First-principles data

[r²SCAN] VCrS3 [No. 11]: formation energy per atom = -1.13 eV per atom
[r²SCAN] Pd2Zr [No. 139], neutral palladium-site vacancy (VPd): net moment change per monovacancy (ΔM_vac) = 0.00 Bohr magnetons
[r²SCAN+rVV10] Al2SiS [No. 122]: bulk modulus K = 73 GPa
[the study of adsorption in the RPA (on RPBE's orbitals and structures)] HfTiCN [R3m], (10-14) surface: RPA site-preference energy of CO (top minus best other site) = -0.18 eV
[an optimally tuned hybrid] zinc-blende beryllium monoxide: calculated band gap = 10.49 eV; vs measured: BeO (wurtzite, P63mc): band gap 10.6 eV
[r²SCAN+U] α-PbO2-type manganous fluoride: ρ_calc = 3.99 g/cm³, energy relative to the most stable decomposition products = -210 meV atom⁻¹; vs measured: density 3.99 g/cm³ (orthorhombic high-pressure phase (II), X-ray density, X-ray diffraction)
[HSE] VGa35N36 [No. 156]: calculated band gap = 2.22 eV
[r²SCAN] (11-20) In4Pt4Dy surface [No. 194]: specific surface energy = 1.14 J/m^2
[r²SCAN] (112) Rh2ScSi surface [No. 63]: workfunction = 4.23 eV
[r²SCAN] CuScW2O8 [C2/c]: bulk modulus K = 138 GPa
[r²SCAN+U] barium cobalt arsenate [No. 148], neutral oxygen-site vacancy (VO), O-rich: formation energy E_f = 2.43 eV
[r²SCAN+U] O3-NaCrO2 [R-3m]: mean atomic volume = 10.2 A^3/atom
[r²SCAN] (10-1) GaHf2Ge surface [No. 11]: workfunction = 4.68 eV
[r²SCAN] PtNdSi [No. 109], neutral platinum-site vacancy (VPt), Pt-rich: formation energy E_f = 3.01 eV
[HSE] Cu2GeTeS2 [Cc]: calculated minimum direct band gap = 0.63 eV, calculated band gap with SOC = 0.61 eV, ρ_calc = 5.12 g/cm³, energy relative to the most stable decomposition products = 53 meV atom⁻¹
[HSE] CdInPS [R3m]: valence band complexity factor Nv*K* from HSE06 = 1.2, smallest principal hole effective mass (HSE06) = 0.37 m0, mh* in the heaviest direction (HSE06) = 2.24 m0, smallest HSE06 direct gap between the top two valence bands near the band edge = 0.08 eV, assured hole Fermi surface complexity factor (HSE06) = 1.2, assured m*_DOS,h (HSE06) = 0.57 m0